With r2SCAN meta-GGA, we obtain for Hg₄S₂SeTe (P3m1) (lattice fixed to that of Cd₄S₂SeTe) (remark: without LO-TO splitting) a maximum zone-center phonon frequency (no LO-TO splitting) of 271 cm-1. Calculations on B₂NP (P-6m2) (at 3 GPa) with PBE+D3(BJ) yield a lowest zone-centre optic mode frequency (negative when imaginary) of -277.4 cm-1. Calculations on TiAlO₃ (R-3) with DFT (PBEsol) yield a magnetic moment of 0.2 μB/atom. With SevenNet-0 (machine-learned potential), we obtain for WVO₄ (Cmmm) (remark: doubtful: it relaxed to a cell whose proportions differ from the given one's by over 8%) an isotropic shear modulus μ (Hill approximation) of 49.61 GPa, a polycrystalline Young's modulus (Hill) of 136.5 GPa, a VRH Poisson's ratio of 0.376, a v_L (polycrystal) of 5.887 km/s, a transverse elastic wave velocity in the polycrystal of 2.624 km/s and a θ_D from the mean sound velocity of 390.8 K. Calculations on KH₂PO₃Te (Cm) (+1.2% [010] uniaxial strain) with HSE06@PBE yield a calculated minimum direct band gap of 4.143 eV. With DFT (PBE), we obtain for a sheet of InB2N3 (+3% uniaxial strain in its plane, at right angles to a shortest lattice vector, other dimensions held) a strain energy of 17.49 meV/atom and a 2D uniaxial stress σ (positive in tension) of 5.413 N/m. With HSEsol+SOC, we obtain for GaAlSb₂ (P3m1) a calculated minimum direct band gap of 0.585 eV. Calculations on IrMn (C2/m) (under biaxial strain of -1.5% in the (001) plane) with DFT (PBEsol) yield a N(E) within ~0.4 eV of E_F of 0.941 states/eV per atom, a maximum local spin moment of 2.344 μ_B, a strain energy of 9.686 meV/atom and an average in-plane normal stress (+ tensile, − compressive) of -8.133 GPa. Calculations on ScTiCu2 (P4/mmm) (-3.6% biaxial strain in the (001) plane) with PBE+D2 (remark: doubtful) yield an average in-plane normal stress (+ tensile, − compressive) of -5.622 GPa. Calculations on hcp Ag (P6₃/mmc) with EAM (force field) yield an elastic constant C44 of 22.19 GPa, a VRH Poisson's ratio of 0.369, a v_L (polycrystal) of 3.733 km/s, a transverse elastic wave velocity in the polycrystal of 1.700 km/s and a θ_D from the mean sound velocity of 221.0 K. Experimentally, Ag (Fm-3m) has a longitudinal speed of sound of 3.6 km/s (isotropic), a transverse speed of sound of 1590 m/s, or 1.59 km/s (from measured elastic properties) and a Debye temperature of 220 K (approximate value). Experimentally, Ag (fcc, Fm-3m) has a Poisson's ratio of 0.37 (298 K). With DFT (PBEsol), we obtain for MoCrB₈ (C2/m) (-0.8% [010] uniaxial strain) a N(E) within ~0.2 eV of E_F of 0.095 states/eV per atom, a strain energy of 0.791 meV/atom and a longitudinal stress in uniaxial tension (+) or compression (−) of -3.703 GPa. Calculations on Hf₂Zr₃TiN₆ (P3m1) (under biaxial strain of -3.6% in the (0001) plane) with WC yield a N(E) within ~0.4 eV of E_F of 0.319 states/eV per atom. Calculations on TiNb₂N₃ (C2/m) (under biaxial strain of +0.5% in the (001) plane) with DFT (PBEsol) yield a maximum distance from Ti to its first-shell neighbors of 2.129 Å and a perpendicular strain ε_⊥ along the (001) normal of -0.394 %. Calculations on O'3-NaNiO₂ (C2/m) with DFT (PBE) yield an a-axis lattice constant of 5.463 Å, a cell parameter along the b axis of 2.865 Å, a c of 5.615 Å, a density of 4.608 g/cm³, a ⟨d_NN⟩ of 2.024 Å and an angle β between the conventional lattice vectors a and c of 111.2 deg. When NaNiO2 (C2/m) is measured, a = 5.321, b = 2.844, c = 5.582 Å (powder diffraction, on the paper's own axes) and the density is 4.72 g/cm³ (monoclinic low-temperature form). With r2SCAN meta-GGA, we obtain for Hg₆SeSTe₄ (C222) (remark: doubtful) a formation energy from the elements of -0.2 eV per atom. With GLLB-SC, we obtain for GeSi₅ (Imm2) (+2.4% shear deformation between [100] and [001]) an orientationally averaged effective hole mass (harmonic average) of 0.226 m₀. With rSCAN, we obtain for a two-dimensional crystal of SnPtSe₄ an ionisation energy of 5.8 eV. Calculations on Zn5S3SeTe (Imm2) with DFT (PBE) yield a volume of 23 A^3/atom. With r2SCAN meta-GGA, we obtain for ZrNbN₂ (P-3m1) a N(E) within ~0.4 eV of E_F of 0.393 states/eV per atom. With optB88-vdW, we obtain for Sn₄Si₃C (P3m1) a calculated band gap E_g of 0.0 eV. With SevenNet-l3i5 (machine-learned potential), we obtain for Cd₂SSe (P3m1) (under biaxial strain of +0.75% in the (0001) plane) a lowest zone-centre optic mode frequency (negative when imaginary) of 39.07 cm-1. Calculations on β-Si₃N₄ (+1.5% shear deformation between [11-20] and [1-100]) with GFN1-xTB (tight binding) yield an orientationally averaged effective hole mass (harmonic average) of 1.701 m₀, a strain energy of 0.643 meV/atom and a shearing stress of 1.212 GPa. With HSE06@PBE, we obtain for c-BP a calculated minimum direct band gap of 4.313 eV. In experiments on BP (F-43m), the smallest direct gap is 4.25 eV (film, photo- and electroreflectance). With DFT (PBEsol), we obtain for NdRh₃C (Pm-3m) (remark: doubtful) a N(E) within ~0.2 eV of E_F of 0.163 states/eV per atom.